DFT results

ε-Fe$_3$N, parallel spins | hybrid DFT (HSE06) | max. atomic spin moment m$_s$: 3.016 μ_B [expt.: Fe3N (P6322): ordered moment = 2.2 μB (powder, for Fe, 4.2 K, time-of-flight neutron diffraction)]